Task: estimate the r2SCAN+D3 result for cubic perovskite KO$_3$Ta (remark: without LO-TO splitting).
Answer: highest phonon wavenumber at q = 0 (without LO–TO splitting) 539 cm⁻¹
As measured, it has a highest zone-centre phonon of 546 cm⁻¹ (single crystal, 300 K, hyper-Raman scattering).

Q: What does r2SCANh give for B1 FK?
A: The single-crystal elastic constant C33 is 78.3 GPa, the single-crystal elastic constant C44 is 12.5 GPa and the single-crystal elastic constant C66 is 12.5 GPa.
In experiments on it, the C44 is 12.5 GPa (cubic, single crystal, 298 K).

Q: What does r2SCAN0 give for cubic BaO$_3$Zr?
A: The static dielectric constant ε$_0$ is 43.5.
In experiments on BaO3Zr (Pm-3m), the static permittivity is 39.

Q: What does r2SCAN-L give for cubic CTi?
A: The a-axis length is 4.328 Å.
In the lab, it shows a = 4.319 Å (NaCl type).

Task: estimate the vdW-DF2, under hydrostatic pressure result for chalcopyrite ZnGeP2 [I-42d].
Answer: bulk modulus B$_0$ 59 GPa
Experimentally, it has a bulk modulus of 79 GPa (energy-dispersive x-ray diffraction in a diamond anvil cell).

Q: What does B3LYP give for sursassite (Al$_3$H$_3$Mn$_2$O$_{14}$Si$_3$)?
A: The calculated smallest valence-to-conduction band separation at the same k-point is 5.42 eV.

Q: What does CAM-B3LYP give for Li2In2SiSe6 [Cc] (on the r2SCAN+rVV10 structure)?
A: The calculated E$_{gap}$ is 5.05 eV.
Experimentally, it has a band gap of 2.54 eV (powder).

Q: What does BEEF-vdW give for CrB-type NiZr?
A: The mean atomic volume is 17.0 Å3/atom.
In the lab, it shows a volume of 16.65 Å³/atom (diffraction).

Q: What does rVV10 give for Yb2Ni12P7 [P-6]?
A: The a-axis length is 9.130 Å and the lattice parameter c is 3.699 Å.
Experimentally, it has a = 9.051, c = 3.658 Å (diffraction).

Task: estimate the LDA result for InSb-I.
Answer: bulk modulus B$_0$ 46 GPa
Experimentally, it has a bulk modulus of 46.6 GPa (300 K, from measured elastic constants).

Task: estimate the r²SCAN result for Na2Ga2GeS6 [Fdd2].
Answer: a-axis length 12.597 Å, lattice parameter b 22.696 Å and lattice parameter c 7.337 Å
In experiments on it, a = 12.405, b = 22.73, c = 7.274 Å (single crystal, 293 K, single-crystal X-ray diffraction, on the paper's own axes).

Q: What does B3LYP give for Mn$_4$Nb$_2$O$_9$ [No. 165]?
A: The calculated E$_{gap}$ is 3.85 eV.

Task: estimate the revTPSS result for perovskite CrO$_3$Sm.
Answer: mean atomic volume 11.3 Å3/atom
Measurements on CrO3Sm (Pm-3m) find a volume of 11.50 Å³/atom (diffraction).

Q: What does GGA-PBE give for Al$_2$Co$_3$O$_{12}$Si$_3$ garnet?
A: The mean atomic volume is 9.6 Å3/atom.
In experiments on Al2Co3O12Si3 (Ia-3d), the volume is 9.41 Å³/atom (diffraction).

Task: estimate the r2SCAN0 result for LaPt [No. 63].
Answer: a-axis length 3.980 Å, lattice parameter b 11.113 Å and lattice parameter c 4.583 Å
When it is measured, a = 3.974, b = 11.037, c = 4.558 Å (on the paper's own axes).

Task: estimate the RPBE result for B1 BrLi.
Answer: maximum phonon frequency at Γ with the non-analytical term correction 308 cm⁻¹ and ω$_{LO}$(q → 0) 308 cm⁻¹
As measured, it has a zone-centre LO phonon of 325 cm⁻¹ (NaCl type, infrared reflectivity oscillator fit).

Q: What does rev-vdW-DF2 give for phenakite (Be$_2$O$_4$Si)?
A: The mean atomic volume is 8.9 Å3/atom.
When it is measured, the volume is 8.75 Å³/atom (298 K, diffraction).

Q: What does HLE17 give for Cd$_4$I$_3$P$_2$ [No. 61] (based on the r²SCAN-rVV10 crystal structure)?
A: The calculated smallest valence-to-conduction band separation at the same k-point is 1.94 eV.

Q: What does HSE06+D3 give for TbMnO3 [Pnma]?
A: The high-frequency dielectric constant ε$_∞$ is 4.85.
As measured, TbMnO3 (Pnma) has an electronic permittivity of 5.07 (orthorhombic distorted perovskite, single crystal, along a, infrared reflectivity).

Q: What does revPBE give for double perovskite Ca$_2$InNbO$_6$?
A: The calculated smallest valence-to-conduction band separation at the same k-point is 3.50 eV.

Q: What does r2SCAN+D4 give for monoclinic CaO$_5$Si$_2$?
A: The single-crystal elastic constant C33 is 387 GPa, the single-crystal elastic constant C44 is 26.6 GPa and the single-crystal elastic constant C66 is 97.8 GPa.

Task: estimate the QSGW with the vertex result for Li$_2$Se$_4$SnZn [No. 7] (using the r²SCAN-relaxed structure).
Answer: calculated E$_{gap}$ 3.30 eV
Measurements on Li2Se4SnZn (Pc) find a band gap of 2.0 eV (powder, diffuse reflectance).

Q: What does HSE06+D3 give for Ba2YCu4O8 [Cmmm]?
A: The G$_{iso}$ is 40.7 GPa, the tensile modulus (isotropic) is 110 GPa, the orientation-averaged Poisson's ratio is 0.352, the single-crystal elastic constant C11 is 300 GPa, the single-crystal elastic constant C12 is 73.1 GPa and the single-crystal elastic constant C13 is 110 GPa.

Q: What does GGA-PBE give for BiITe [No. 156]?
A: The static dielectric constant ε$_0$ is 22.7.